trigonal indium aluminum antimonide InAl2Sb3 (P3m1, #156), pressurized to 4.5 GPa by GW (G0W0 from LDA) → calculated smallest direct gap 1.298 eV
tetragonal ordered Sn0.125Si0.375Ge0.5 (I-42m, #121) by DFT (PBEsol) → energy relative to the ordered I212121 structure 0.238 meV per atom
Ge (P43212) by DFT (PBEsol) → Hill-averaged shear modulus GH 47.08 GPa, E_VRH 112.0 GPa, energy relative to the lonsdaleite phase 85.10 meV per atom, isotropic Poisson ratio (VRH) 0.189, empirically estimated Vickers hardness 7.110 GPa [experiment: Ge (Fd-3m): shear modulus 52 GPa (300 K, sqrt(C44(C11-C12)/2) from single-crystal constants), Young's modulus 132 GPa, Poisson's ratio 0.207 (isotropic average of measured elastic constants), microindentation hardness 7.644 GPa]
rhombohedral yttrium gallium aluminum nitride Y2Ga2AlN5 (R3m, #160) by DFT (LDA) → calculated smallest direct gap 0.785 eV
Ni4GeSi3 (R3), -3.6% biaxial strain in the (0001) plane, other dimensions held by PET-OMat-S (machine-learned potential) → E(ε) − E(0) 39.44 meV per atom, direction-averaged in-plane stress σip (positive for tension) -16.35 GPa
monoclinic In4BP5 (Cm, #8), (001)-plane biaxial strain: -1% by DFT (r2SCAN) → first-shell In bond distance (max.) 2.564 Å, lattice strain perpendicular to the (001) planes 0.767 %
TiAl2 (Cmmm), +2.4% uniaxial strain along [100] by DFT (PBE) → lattice parameter a 4.028 Å, lattice parameter b 12.11 Å, c lattice constant 3.978 Å, crystallographic density Dx 3.486 g/cm³, nearest-neighbor distance averaged over all atoms 2.743 Å, shortest Ti–neighbor distance in the first coordination shell 2.740 Å [experiment: TiAl2 (Cmmm): a = 3.959, b = 12.094 Å (diffraction, on the paper's own axes); unstrained TiAl2 (I41/amd): density 3.512 g/cm³ (X-ray density)]
trigonal Ti2CrCN2 (P3m1, #156) by DFT (PBE) → ⟨ρλ⟩ (orientational average) 18.34 10⁻¹⁶ Ω m², product of resistivity and electron mean free path in the ab plane 17.27 10⁻¹⁶ Ω m², (ρλ)_c 20.93 10⁻¹⁶ Ω m²
VS2 (P-3m1) by DFT (PBE) → density of electronic states g(E) within roughly 0.2 eV on either side of the Fermi level 0.689 states/eV per atom, mean Fermi velocity ⟨vF⟩ 3.389 10⁵ m/s
tetragonal ordered CdSe0.5S0.5 (P-4m2, #115), (001)-plane biaxial strain: +0.75% by SevenNet-0 (machine-learned potential) → lowest zone-center optical phonon frequency (negative if imaginary) 50.71 cm⁻¹
tetragonal magnesium cadmium copper oxide MgCdCu2O4 (P4mm, #99) by rev-vdW-DF2 → atomic volume 13 A^3/atom
orthorhombic BaSrZrTiO6 (Pmm2, #25) by DFT (r2SCAN) → calculated smallest direct gap 3.234 eV
ε-FeSi (P213) by DFT (PBEsol) → lowest zone-center optical phonon frequency (negative if imaginary) 210.6 cm⁻¹
monoclinic magnesium zinc tungsten oxide MgZnW2O8 (P2, #3), (001)-plane biaxial strain: +1% by DFT (PBE) → lowest zone-center optical phonon frequency (negative if imaginary) 82.82 cm⁻¹, average ε∞ 4.762, n_avg (long-wavelength limit, mean over directions) 2.182
tetragonal Fe-Mn-Zn compound FeMn3Zn4 (P4/mmm, #123) by PBE+rVV10L → net spin moment 1.3 μ_B/atom
Sr2PdAu3Ge4 (I212121) by PET-OMat-S (machine-learned potential) → Hill-averaged shear modulus GH 22.30 GPa, E_VRH 60.22 GPa, largest normal-mode wavenumber at the simulation cell's Brillouin-zone center 195.4 cm⁻¹, energy relative to the ordered C222 structure -0.049 meV per atom, isotropic Poisson ratio (VRH) 0.350, longitudinal acoustic velocity (polycrystalline average) 3.299 km/s